Simulation summary

calcium tungsten oxide Ca₂WO₄ (space group No. 139) by GGA-PBEsol => theoretical band gap 0.00 eV
hafnium tungsten nitride HfWN₂ (space group No. 174), +1.6% biaxial strain parallel to (10-10), zero out-of-plane strain by LAK => theoretical band gap 0.00 eV
HfCdMg₂ intermetallic (space group No. 123) by LDA => theoretical band gap 0.00 eV
Ca₃SiO (space group No. 74) by r²SCAN => theoretical band gap 0.32 eV; vs lab value: band gap = 0.87 eV (powder, diffuse reflectance)